First-principles data

Al₃SbAs₂ (I4̄m2) | SCAN | calculated bandgap 1.43 eV
Al₃BP₄ (P4̄3m) | HSE06 | calculated bandgap 1.86 eV
SiC (P6̄m2), -0.5% equibiaxial strain in (0001) | HSE06 | calculated bandgap 2.43 eV; vs measured: unstrained SiC (4H, P63mc): band gap = 3.2 eV (indirect)
cubic BAs (F-43m), at 3 GPa | GFN1-xTB (tight binding) | calculated bandgap 1.21 eV; vs measured: BAs (cubic (zinc blende), F-43m) at ambient pressure: band gap = 1.82 eV (single crystal, 300 K, UV-visible absorption)
sphalerite (ZnS), -1.5% equibiaxial strain in (001) | optB88-vdW | calculated bandgap 1.98 eV; vs measured: unstrained ZnS (zincblende, F-43m): band gap = 3.54 eV (300 K, direct)
ε-HfH₂ (I4/mmm), -1.6% equibiaxial strain in (001) | PBEsol | calculated bandgap 0.00 eV
half-Heusler TiNiGe (F4̄3m), under 12 GPa | r2SCAN | calculated bandgap 0.82 eV
Sr3MgO4 (Pm-3m) | r2SCAN | calculated bandgap 2.70 eV
Al₂GaN₃ (P3̄m1) | HSE06 | calculated bandgap 4.06 eV; vs measured: Al2GaN3 (alloy, P63mc): band gap = 4.87 eV (film, optical transmittance and reflectance)
ZnO (F4̄3m), -1.2% uniaxial deformation along [110] | LDA | calculated bandgap 0.62 eV; vs measured: unstrained ZnO (zinc blende, F-43m): band gap = 3.27 eV
B1 SrTe | HSE06 | calculated bandgap 2.39 eV; vs measured: smallest direct gap = 3.6 eV (optical spectroscopy)
In₂BP₃ (I4̄m2) | PBE+D3 | calculated bandgap 0.29 eV
GaBPSb (P3m1), +2% biaxial strain in the (0001) plane | PBEsol | calculated bandgap 0.52 eV
GaAlSb2 (C222) | PBEsol | calculated bandgap 0.00 eV
L12 Pt₃Y (Pm3̄m) | PW91 | calculated bandgap 0.00 eV
marcasite-type RuAs₂, -2.25% equibiaxial strain in (100) | HSE06@PBE | calculated bandgap 0.69 eV; vs measured: unstrained RuAs2 (Pnnm): band gap = 0.69 eV (powder, temperature-dependent resistivity)
KCuP (P6₃/mmc) | r2SCAN | calculated bandgap 0.00 eV
α-AlH₃, +1.5% equibiaxial strain in (0001) | HSE06@PBE | calculated bandgap 3.57 eV; vs measured: unstrained AlH3 (R-3c): optical gap = 3.72 eV (powder, UV-vis diffuse reflectance absorption edge)
dolomite CaMgC₂O₆ (R3̄), -3% equibiaxial strain in (0001) | r2SCAN | calculated bandgap 5.70 eV
SrGaSiH (P3m1), +2% biaxial strain in the (0001) plane | PBE+D3(BJ) | calculated bandgap 0.18 eV
NbV (Pm3̄m) | PBE | calculated bandgap 0.00 eV
CdZnTe₂ (P4̄m2) | PBE0 | calculated bandgap 2.51 eV
fluorite-type SrCl2 (Fm-3m) | r2SCAN | calculated bandgap 5.94 eV; vs measured: band gap = 7.5 eV
rock-salt LiF | r2SCAN | calculated bandgap 10.28 eV; vs measured: band gap = 13.6 eV (NaCl structure)
YScInN3 (I4mm) | optB88-vdW | calculated bandgap 0.68 eV
cubic BaCl₂ (Fm3̄m) | HSE06@PBE | calculated bandgap 6.94 eV
NbRuAgAl (I4̄m2) | LDA | calculated bandgap 0.00 eV
B4 MgSe | PW91 | calculated bandgap 2.65 eV; vs measured: MgSe (zinc blende, F-43m): band gap = 4.05 eV (300 K)
SrAlSiH (P3m1), -0.75% equibiaxial strain in (0001) | PBEsol+D3(BJ) | calculated bandgap 0.37 eV; vs measured: unstrained SrAlSiH (P3m1): band gap = 0.63 eV (powder, optical absorption)
WC-type MoP, under 4 GPa | WC | calculated bandgap 0.00 eV; vs measured: MoP (P-6m2) at ambient pressure: band gap = 0 eV (a metal, no gap)
NaCl-type CaSe, -3% biaxial strain parallel to (001), zero out-of-plane strain | TASK | calculated bandgap 3.11 eV; vs measured: unstrained CaSe (NaCl type, Fm-3m): band gap = 3.85 eV (single crystal, 2 K, indirect, X conduction band to Gamma valence band)
BN (P6̄m2), under 1.5 GPa | PBE0 | calculated bandgap 6.42 eV; vs measured: BN (P-6m2) at ambient pressure: optical gap = 6.04 eV (deep-UV cryogenic micro-photoluminescence of the exciton)